Calculated properties

BaMgGe, (100) film, about 12 Å thick, with Ag for the outermost Mg by PBEsol => density of states within about 0.2 eV of the Fermi level 0.603 states/eV per atom
CGe$_{3}$(11$\bar{2}$0) surface [P3m1], 5.4-Å-thick slab by PBE => density of states within about 0.2 eV of the Fermi level 0.262 states/eV per atom
Ga2AlAs2Sb [Imm2] by HSEsol => computed smallest direct gap 1.186 eV
ordered In$_{0.25}$Ga$_{0.75}$S [P3m1], substitutional I on the S site (site 3 of 4), 1/16 substitution by HSE06 => computed widest gap near the Fermi level 1.450 eV, computed gap between filled and empty levels 0.000 eV
ordered Sn$_{0.5}$Ge$_{0.5}$O$_{2}$(100) surface [Cmmm], 13.1-Å-thick slab by RPBE => electron affinity 7.11 eV
ordered Ge$_{0.75}$Sn$_{0.25}$(010) surface [P2$_{1}$/m], 4.1 Å film with H-terminated surfaces by vdW-DF2 => ionization energy 5.62 eV
potassium fluoride(001) surface [Fm$\bar{3}$m], 8.1-Å-thick slab by PBEsol => ionization energy 6.08 eV; vs lab value: KF (Fm-3m): ionisation energy 10.44 eV (photoelectric threshold)
MgZnSSe [P3m1], neutral Mg vacancy (next to 1 S and 3 Se), 48-atom cell by PBE (remark: doubtful: the moment doesn't fit the electron count, so bands are partly filled on this k-mesh) => net spin moment of the cell 0.821 μB, largest spin moment on one atom 0.108 μB
ferroelectric lithium niobate [R3c] by r2SCAN => static permittivity 34.3; vs lab value: static permittivity 28 (single crystal, 298 K, component along modulating field)
Ge$_{2}$NbTi(010) surface [Cmmm], 7.0-Å-thick slab by PBEsol => density of states within about 0.2 eV of the Fermi level 0.770 states/eV per atom
AuInSn$_{2}$ [P$\bar{6}$m2], substitutional Zn on the Au site, dopant: Zn, 12.5% by r2SCAN => density of states within about 0.4 eV of the Fermi level 0.433 states/eV per atom
L12 Ir$_{3}$Zr(111) surface [Pm$\bar{3}$m], 11.5-Å-thick slab by r2SCAN => density of states within about 0.2 eV of the Fermi level 0.925 states/eV per atom
ordered InP$_{0.2}$As$_{0.8}$(11$\bar{2}$0) surface [R3m], 4.3-Å-thick slab by PBE => electron affinity 3.44 eV
gallium fluoride [R$\bar{3}$c], substitutional Cd on the Ga site, 1/8 substitution by PBEsol => computed widest gap near the Fermi level 4.582 eV, computed gap between filled and empty levels 0.000 eV; vs lab value: undoped GaF3 (R-3c): band gap 9.8 eV
Ti2SiGe [P-6m2], (010) surface, 7.0 Å film by PBEsol => density of states within about 0.2 eV of the Fermi level 1.075 states/eV per atom
fcc palladium(001) surface, 5.8-Å-thick slab by PBE => density of states within about 0.2 eV of the Fermi level 2.343 states/eV per atom
NiPt [R-3m], (11-20) surface, 6.8 Å film by PBE => mean distance to the nearest neighbour 2.542 Å, distance between the film's outermost nuclei 5.295 Å, shortest distance between two atoms 2.471 Å
paraguanajuatite (bismuth selenide), 2D sheet, 2-layer slab by PBE0@PBE => computed band gap 1.56 eV; vs lab value: Bi2Se3 (tetradymite-type layered, R-3m): optical gap 0.52 eV (few layers, film, 6 layers, optical absorption)
HfSi$_{6}$Ta$_{2}$(001) surface [C222], 19.9-Å-thick slab by WC => work function 4.06 eV
L12 Fe$_{3}$Pt, substitutional Mn on the Fe site, dopant: Mn, 8.33% by PBEsol => lattice constant a 3.677 Å, mean distance from the doped site to its 12 nearest neighbours 2.615 Å, change in volume per atom 0.779 %
N$_{3}$NbTi$_{2}$(001) surface [I4/mmm], 19.4-Å-thick slab by PBE => work function 3.23 eV
alpha-HGaO2 [Pnma] by PBE (remark: doubtful: it includes the strain energy of another functional's geometry) => energy of formation -1.52 eV/atom; vs lab value: formation enthalpy -705.1 kJ/mol (powder, from solubility measurements and heat-capacity entropy)
Cl$_{6}$GaTi, neutral vacancy on the Ti sublattice in a sheet, 32 atoms per supercell by r2SCAN => ionization energy 8.01 eV
LaFeSi [P4/nmm], (100) surface, 10.1 Å film by r2SCAN (remark: doubtful) => work function 3.12 eV; vs lab value: LaFeSi (P4/nmm): work function 3.2 eV (powder)